crystal, symmetry, system, functional, remark, result, measured
Hf5TiC2N4, P-3m1, -, PW91, doubtful: it includes the strain energy of another functional's geometry, formation enthalpy -1.51 eV atom⁻¹, -
O3-type sodium cobalt oxide, -, at 5 gigapascals, GW (G₀W₀@PBE), -, calculated electronic band gap 1.86 eV, -
Sr6GaP5, P6_3/mcm, -, PET-OMAD-S (machine-learned potential), -, elastic constant C44 20.54 GPa; polycrystalline Poisson's ratio ν (Hill average) 0.240; isotropic aggregate VP 4.455 km s⁻¹; polycrystalline shear wave velocity 2.604 km s⁻¹; θD^el 273.8 K, -
CuSn2ZnO4, P4mm, at 4 gigapascals, rVV10, -, cell volume per atom 14.1 Å³ per atom, -
Hf2CSe2, I4/mmm, -, r2SCAN+D3(BJ), -, formation enthalpy -0.95 eV atom⁻¹, -
Li3Zr2Ir3B, R3m, -, PBEsol, -, calculated electronic band gap 0.00 eV, -
MgGeN2 (magnesium germanium nitride), P2_1/c, -, HSE06, -, "calculated direct gap Eg,dir 3.732 eV", "MgGeN2 (Pna21): band gap 4.28 eV (film, optical transmittance)"
Ni4SiGe3, Pm, -1.6% biaxial strain in the (100) plane, LDA, -, density of states N(E) averaged over approximately EF ± 0.2 eV 0.280 states/eV per atom; ΔE vs. the undeformed cell 3.470 meV per atom; mean in-plane stress σ∥ (positive = tensile) -3.049 GPa, -
InAl3O6, R3, +1.5% biaxial strain in the (10-10) plane, PBEsol, -, unit cell dimension c 13.54 angstrom; theoretical density 4.982 g/cm^3; mean nearest-neighbour (NN) spacing 1.910 angstrom; shortest In nearest-neighbour distance 2.072 angstrom; largest In–ligand distance in the first coordination shell 2.308 angstrom; relative change in the (10-10) interplanar spacing -0.995 %, -
Cd2Zn2S3Te, P3m1, -, PBE, -, formation enthalpy -0.57 eV atom⁻¹, -
Sc6Os7Ni16, Fm-3m, -, PBE, -, cell parameter a 11.78 angstrom, -
Ti2MoN3, P-3m1, at 5 GPa, PBEsol, -, density of states N(E) averaged over approximately EF ± 0.2 eV 0.492 states/eV per atom, -
CdI2-type hafnium diselenide, -, -, rev-vdW-DF2, -, G_Hill 24.51 GPa; Young's modulus E in the Hill approximation 59.72 GPa; elastic constant C11 121.1 GPa; elastic constant C12 24.37 GPa; elastic constant C13 9.59 GPa, -
GeGa2Te4, I-4m2, -, r2SCAN, -, formation enthalpy -0.06 eV atom⁻¹, -
Ba2TiPbO6, Amm2, -, LDA, -, "calculated direct gap Eg,dir 1.182 eV", -
CrMoN2, Pmm2, -, LAK, -, density of states N(E) averaged over approximately EF ± 0.2 eV 0.633 states/eV per atom; average vF 3.558 10⁵ m/s, -